Task: estimate the DFT (PBEsol) result for Co3NiCu [R3m].
Answer: net magnetic moment μ 1.11 μ_B/atom

Q: What does DFT (PBE) give for rhombohedral InGaMgO4 [R3m] (under uniaxial strain of +1% in the [0001] direction) (remark: doubtful)?
A: The harmonic mean of the directional hole effective masses is 2.904 m_0.

Q: What does DFT (PBE) give for trigonal thallium pyrovanadate [P-3m1]?
A: The cell length a is 6.076 angstrom, the cell length c is 7.913 angstrom, the volumetric mass density is 6.770 g/cc and the average nearest-neighbor distance ⟨dNN⟩ is 2.019 angstrom.
Experimentally, Tl4V2O7 (P-3m1) has a = 5.939, c = 7.732 Å (293 K, diffraction). Experimentally, Tl4V2O7 (phase not stated) has a density of 8.21 g/cm³ (292 K).

Q: What does HSE06+D3(BJ)-ATM give for monoclinic In3Na5O4 [Cm]?
A: The theoretical energy band gap is 0.00 eV.

Task: estimate the HSE06@PBE result for monoclinic ordered In0.25Ga0.75N [Pm] (under uniaxial strain of -1% in the [010] direction).
Answer: theoretical energy band gap 1.91 eV
Measurements on In0.25Ga0.75N (alloy, P63mc) find a band gap of 2.55 eV (film, 105 nm, 295 K, optical transmission).

Q: What does GFN1-xTB (tight binding) give for monoclinic Ge5Si9 [Cm] (+1.2% shear deformation between [001] and [010]) (remark: doubtful)?
A: The electron effective mass is 0.35 m_0.

Q: What does DFT (PBEsol) give for rhombohedral ZrMoN2 [R-3m] (+0.75% equibiaxial strain in (0001))?
A: The cell length a is 3.188 angstrom, the cell length c is 14.79 angstrom, the volumetric mass density is 8.237 g/cc, the average nearest-neighbor distance ⟨dNN⟩ is 2.209 angstrom, the minimum distance from Mo to its nearest neighbors is 2.203 angstrom and the longest Mo bond length in the first coordination shell is 2.203 angstrom.

Q: What does MACE-MPA-0+D3(BJ) (machine-learned potential) give for tetragonal bismuth oxychloride [P4/nmm] (under uniaxial strain of -1% in the [001] direction)?
A: The strain energy is 0.242 meV atom⁻¹ and the uniaxial normal stress (compression negative) is -0.428 GPa.